Computed values

- La2ZnRuO6 (R-3): r²SCAN (remark: without LO-TO splitting) highest phonon wavenumber at q = 0 (without LO–TO splitting) 688 1/cm
- KNiIO6 (P312): r²SCAN (remark: signs depend on the cell's orientation) ionic contribution to the Pockels coefficient r22 0.96 pm/V, ionic contribution to the Pockels coefficient r41 -0.11 pm/V
- BaCaSn (Pnma): HSE06 + SOC undoped electrical conductivity over relaxation time along the c axis at 300 K 1.5e-05 ×10¹⁸ per Ω m s, undoped electrical conductivity over relaxation time along the c axis at 600 K 0.011 ×10¹⁸ per Ω m s, undoped electrical conductivity over relaxation time along the c axis at 900 K 0.12 ×10¹⁸ per Ω m s
- TlAs2O6 (P-31m), at 600 K: r²SCAN frequency ω at which the normalized cumulative κ_L reaches 50% 134 1/cm, frequency ω at which the normalized cumulative κ_L reaches 90% 363 1/cm
- FrCaBO3 (P213): r²SCAN B–O nearest-neighbor distance 1.39 Å, Ca–O nearest-neighbor distance 2.35 Å, Fr–O nearest-neighbor distance 3.22 Å
- Mg4B6O12S (I-43m): r²SCAN (remark: signs depend on the cell's orientation) electrooptic constant r41 -0.03 pm/V
- NdTeCl (P4/nmm): r2SCAN + SOC (remark: The undoped crystal's own electrons and holes change the coefficient by 10 μV/K or more up to 10¹⁸ per cm³ at 600 K and up to 10¹⁹ at 900 K, and the second set's often at heavier doping and lower temperature too. Those values hang on the gap, and on giving electrons and holes the same relaxation time. r2SCAN usually makes a gap too narrow. In the DFT code and without spin-orbit coupling, HSE06 gives these bands a gap of 1.00 eV) carrier concentration n = p in the undoped material at 300 K 1.8e+15 cm^-3, carrier concentration n = p in the undoped material at 600 K 3.7e+17 cm^-3, carrier concentration n = p in the undoped material at 900 K 3e+18 cm^-3
- K2ZrF6 (C2/c), at 300 K: r²SCAN 50% quantile of the κ_L-weighted phonon frequency distribution for a 100 nm grain size 65 1/cm, 90% quantile of the κ_L-weighted phonon frequency distribution for a 100 nm grain size 439 1/cm
- Fe2C (Pnnm): r²SCAN E_form 0.20 eV atom⁻¹ [observed: Fe2C (phase not stated): formation enthalpy 20.6 kJ/mol, or 0.0712 eV/atom (298 K)]
- Ba2Ag2ZnO2Se2 (Cmce): r2SCAN + SOC intrinsic a-axis conductivity normalised by the relaxation time τ at 900 K 0.00052 ×10¹⁸ per Ω m s, undoped electrical conductivity over relaxation time along the b axis at 900 K 0.00073 ×10¹⁸ per Ω m s, undoped electrical conductivity over relaxation time along the c axis at 900 K 0.00073 ×10¹⁸ per Ω m s
- ZnFe5O8 (I-4m2): r2SCAN+U mean atomic volume 10.9 A^3/atom
- M-type YTaO4: r²SCAN average linear thermal expansion coefficient at 100 K 3.8 ×10⁻⁶ K⁻¹, average linear thermal expansion coefficient at 200 K 6.6 ×10⁻⁶ K⁻¹, average linear thermal expansion coefficient at 300 K 7.9 ×10⁻⁶ K⁻¹, average linear thermal expansion coefficient at 400 K 8.6 ×10⁻⁶ K⁻¹, average linear thermal expansion coefficient at 500 K 8.9 ×10⁻⁶ K⁻¹, average linear thermal expansion coefficient at 700 K 9.3 ×10⁻⁶ K⁻¹ [observed: linear thermal expansion coefficient 10 10⁻⁶/K (polycrystal, 298 to 1673 K, push-rod dilatometry)]